Simulation summary

With hybrid DFT (HSE06), we obtain for Ga replacing Ge (site 1 of 3) in rhombohedral ordered Sn0.4Ge0.6Te (No. 160) (doped with 16.7% gallium) a calculated E_LUMO − E_HOMO of 0.000 eV.
Calculations on a (100)-oriented tetragonal LaRhPdP2 surface (No. 129) (4.2 Å thick layer) with DFT-PBEsol yield a work function Φ of 4.04 eV.
With hybrid DFT (HSE06), we obtain for a (10-10)-oriented trigonal Mn2Co3Ge surface (No. 164) (10.4 Å thick layer) a mean density of states in a window of roughly ±0.2 eV centred on EF of 0.243 states/eV per atom, a spin polarization near the Fermi level of 11.36 % and a maximum local spin moment of 4.052 μB.
Calculations on a (100)-oriented film of Ti7Nb3 (approximately 13 Å thick, indexed in the ordered unit cell, with Ta on the outermost Ti sites) with HISS yield a work function Φ of 3.60 eV.
With DFT-PBEsol, we obtain for a (10-10)-oriented hexagonal Sc3CoIn3Ge2 surface (No. 189) (12.1 Å thick layer) a specific surface energy of 1.11 J m⁻².
Calculations on As replacing Se (4-fold site) in orthorhombic CuBiSe2 (No. 62) (1 of 16 replaced) with optB86b-vdW (remark: doubtful: it includes the strain energy of another functional's geometry) yield a substitution energy E_sub of 1.05 eV.
With DFT (LDA), we obtain for a two-dimensional crystal of monoclinic ordered MoS0.5Te1.5 (No. 12) (2-layer slab) an ionization potential of 4.60 eV.
With PET-OMat-S (machine-learned potential), we obtain for a neutral Te self-interstitial in trigonal La3Bi2Te (No. 164) (24-atom supercell, referenced to the pure elements) a ΔEf of 1.59 eV.
Calculations on CaPt2Au4 (I4/mmm) with DFT (r2SCAN) yield a volume per atom of 18.5 Å³/atom.
Calculations on monoclinic W8Ge2GaSi13 (No. 8) (intermediate pair configuration) with hybrid DFT (HSE06) (remark: doubtful: it includes the strain energy of another functional's geometry) yield a defect pairing energy (negative when pairing is favourable) of 0.298 eV.
Calculations on As replacing Ge in A15 V3Ge (No. 223) (1 of 8 replaced) with hybrid DFT (HSE06) yield a mean density of states in a window of roughly ±0.4 eV centred on EF of 0.834 states/eV per atom.
With DFT (r2SCAN), we obtain for Ge replacing C in rhombohedral RbCrC2O6 (No. 148) (1 of 8 replaced) a total magnetization of the cell of 12 μB and a maximum local spin moment of 2.622 μB.
With WC, we obtain for the (10-10) surface of Pd6SnSb2 (P-62m) (6.4 Å film) a mean density of states in a window of roughly ±0.2 eV centred on EF of 0.525 states/eV per atom.
Calculations on Ni replacing Co in hexagonal Zr5CoPb3 (No. 193) (1 of 4 replaced) with DFT-PBEsol yield an a-axis lattice constant of 8.689 Å, a unit-cell parameter c of 5.824 Å, a ⟨d⟩ from the doped site to its 6 NNs of 2.605 Å and a change in average atomic volume of 0.098 %.
Calculations on the (100) surface of HfNi7As2 (I4/mmm) (3.7 Å film) with DFT (r2SCAN) yield a mean distance to the closest neighbouring atom of 2.326 Å, a separation of the film's two opposite outermost atomic planes of 2.778 Å and a shortest nearest-neighbor distance of 2.255 Å.
With DFT (r2SCAN), we obtain for a (10-11)-oriented film of Ta7Cr6 (approx. thickness 8 Å, Fe instead of the outermost Cr) (remark: doubtful) a mean density of states in a window of roughly ±0.2 eV centred on EF of 0.912 states/eV per atom, a spin polarization near the Fermi level of -2.20 % and a maximum local spin moment of 2.770 μB.
Calculations on AgCu3 (P4/nmm) with EAM (force field) yield a Voigt–Reuss–Hill shear modulus of 46.31 GPa, a Hill-averaged Young's modulus of 125.1 GPa, an elastic stiffness coefficient c11 of 227.6 GPa, an elastic stiffness coefficient c12 of 85.72 GPa, an elastic stiffness coefficient c13 of 123.7 GPa and an elastic stiffness coefficient c33 of 149.6 GPa.
Calculations on Ba5Al5Si (P-6m2) with DFT-PBEsol (remark: doubtful) yield a mean density of states in a window of roughly ±0.4 eV centred on EF of 0.499 states/eV per atom.
With DFT (r2SCAN), we obtain for K3PdH5 (P4/mbm) an a-axis lattice constant of 7.345 Å and a unit-cell parameter c of 5.787 Å. As measured, K3PdH5 (P4/mbm) has a = 7.432, c = 5.811 Å (diffraction).
Calculations on a neutral Te self-interstitial in monoclinic Ag2Te3Mo3O16 (No. 5) (calculated in a cell of 24 atoms) with mTASK (remark: doubtful: a missing or small moment may come from starting with too little spin, or none) yield a total magnetization of the cell of 0.000 μB and a maximum local spin moment of 0.055 μB.
With PET-OMAD-S (machine-learned potential), we obtain for tetragonal AgCu9 (No. 123) a lowest optical phonon frequency at Γ (imaginary shown as negative) of 54.50 cm⁻¹.
Calculations on a neutral Ta vacancy in Ti4TaC4 (I4/m) (36-atom cell) with DFT-PBEsol yield a mean density of states in a window of roughly ±0.4 eV centred on EF of 0.371 states/eV per atom.
Calculations on monoclinic Ta3W2Mo (No. 6) with DFT (r2SCAN) yield a mean density of states in a window of roughly ±0.4 eV centred on EF of 0.730 states/eV per atom.
Calculations on rhombohedral WTeO6 (No. 148) with DD-PBE0 yield an E_onset (α = 10 μm⁻¹) of 4.202 eV, a spectral reflectance at 589 nm of 15.61 %, a RI at 589 nm of 2.306, an extinction coefficient k at 589 nm of 0.000, a RI at 193 nm of 1.601 and an extinction coefficient k at 193 nm of 1.239.